Simulation summary

PET-OMAD-S (machine-learned potential) run on PtCu (Pmmn) finished: compression modulus = 204 GPa
optPBE-vdW run on RbZnInCl₆ (rubidium zinc indium chloride) (P312), fixed CsZnInCl₆ cell finished: compression modulus = 14 GPa
PBEsol+D3(BJ) run on SnZn₃S₂Se₂ (Cmm2) (remark: doubtful: it relaxed to a cell whose proportions differ from the given one's by over 8%) finished: compression modulus = 56 GPa
PET-OMat-S (machine-learned potential) run on Ti₆RuRh intermetallic (I4/mmm) finished: compression modulus = 138 GPa
PBEsol run on Cd₂MgSSe₂ (P3̄m1) finished: compression modulus = 73 GPa
PET-MAD-S 1.6 (machine-learned potential) run on RhTi4Al5 (P4/mmm) finished: compression modulus = 123 GPa
PBEsol run on CsKLiSb (cesium potassium lithium antimonide) (P2₁/m), fixed CsRbLiSb cell finished: compression modulus = 11 GPa
r2SCAN run on Ti₃Pt₁₂Cu intermetallic (P4/mmm), fixed Mn₃Pt₁₂Cu cell finished: compression modulus = 261 GPa
PBEsol run on UNi₂P₂ (uranium nickel phosphide) (P4/nmm) finished: compression modulus = 187 GPa
r2SCAN run on silver telluride (Cmcm) (remark: doubtful) finished: compression modulus = 29 GPa [experiment: Ag2Te (monoclinic beta-Ag2Te, P21/c): bulk modulus = 66.48 GPa (powder, 300 K, high-pressure XRD)]
SevenNet-0+D3(BJ) (machine-learned potential) run on Zn₂AlNSe₂ (Cmc2₁) finished: compression modulus = 83 GPa
EAM (force field) run on TiTaCo₄Pt₂ intermetallic (Pmm2) finished: compression modulus = 201 GPa
SevenNet-0+D3(BJ) (machine-learned potential) run on ScInGaAlS₆ (R3) finished: compression modulus = 67 GPa
MACE-MPA-0 (machine-learned potential) run on Zn₄GaAlO₇ (zinc gallium aluminum oxide) (P6₃/mmc) finished: compression modulus = 154 GPa
r2SCAN run on FeCoNi₆ intermetallic (P4/mmm) finished: compression modulus = 215 GPa
GFN1-xTB (tight binding) run on W2SSe3 (P3m1) finished: compression modulus = 57 GPa
HSE12 run on CuNb₂Sb₃ (copper niobium antimonide) (P4̄m2) finished: compression modulus = 137 GPa
MACE-MPA-0 (machine-learned potential) run on Hf6Bi2P (P-62m) finished: compression modulus = 134 GPa
PBEsol run on Ca2MgAuN (P4/mmm) finished: compression modulus = 67 GPa
SevenNet-0 (machine-learned potential) run on Mg₂NiO₃ (magnesium nickel oxide) (Immm) finished: compression modulus = 156 GPa
PBEsol run on RuP4 (C2221) finished: compression modulus = 164 GPa
MACE-MPA-0 (machine-learned potential) run on LiPd₂Sb (lithium palladium antimonide) (Fm3̄m), fixed YPd₂Sb cell finished: compression modulus = 32 GPa
PET-OMat-S (machine-learned potential) run on CrIrZn4 (C2/m) (remark: not the ground state) finished: compression modulus = 180 GPa
r2SCAN run on SrCd₄Ge₃ (strontium cadmium germanide) (P4/mmm) finished: compression modulus = 55 GPa